{"formula": "InH2F", "sg": "P4/mmm", "case": "-1.5% uniaxial strain along [001]", "xc": "DFT-r2SCAN", "average strain perpendicular to the loading direction [%]": 0.133}
{"formula": "Ti4N4SO", "sg": "Cm", "xc": "DFT-PBE", "theoretical smallest direct gap [eV]": 2.018}
{"formula": "In4PN3", "sg": "P-43m", "xc": "r2SCAN+SOC", "G_VRH [GPa]": 44.93, "E_VRH [GPa]": 119.1, "c11 [GPa]": 150.4, "c12 [GPa]": 95.16, "c44 [GPa]": 62.28, "ν (Hill average)": 0.325}
{"formula": "PtPI", "case": "two-dimensional crystal, +4% biaxial strain in its plane", "xc": "DFT-r2SCAN", "theoretical energy band gap [eV]": 0.48}
{"formula": "InScN2", "sg": "R-3m", "case": "+1% biaxial strain in the (0001) plane", "xc": "DFT-PBE", "static εr": 54.4}
{"formula": "NbCrSe4", "sg": "Cmmm", "xc": "DFT-PBEsol", "mean atomic volume [Å³ per atom]": 21.4}
{"formula": "AlIn2Sc2N5", "sg": "Cm", "xc": "PET-OMat-S+D3(BJ) (machine-learned potential)", "lowest zone-center optical phonon frequency (negative if imaginary) [1/cm]": 123.5}
{"formula": "Ir3Nb", "sg": "Pm-3m", "xc": "SevenNet-l3i5 (machine-learned potential)", "mean atomic volume [Å³ per atom]": 15.2, "measured": "volume = 14.75 Å³/atom (diffraction)"}
{"formula": "Al2GaScS6", "sg": "R3", "xc": "DFT-r2SCAN", "theoretical energy band gap [eV]": 1.86}
{"formula": "MgCdCl4", "sg": "C2/m", "xc": "PBE+D3(BJ)", "static εr": 6.4}
{"formula": "hcp Cr", "sg": "P63/mmc", "xc": "DFT-PBEsol", "mean atomic volume [Å³ per atom]": 11.5, "measured": "Cr (Im-3m): volume = 11.99 Å³/atom (diffraction)"}
{"formula": "In2BSb3", "sg": "Imm2", "case": "-2.4% uniaxial strain along [001]", "xc": "DFT-PBEsol", "near-Fermi-level density of states (DOS, window half-width ≈ 0.2 eV) [states/eV per atom]": 0.086, "strain energy Es [meV per atom]": 2.950, "σ (uniaxial, tension positive) [GPa]": -1.363}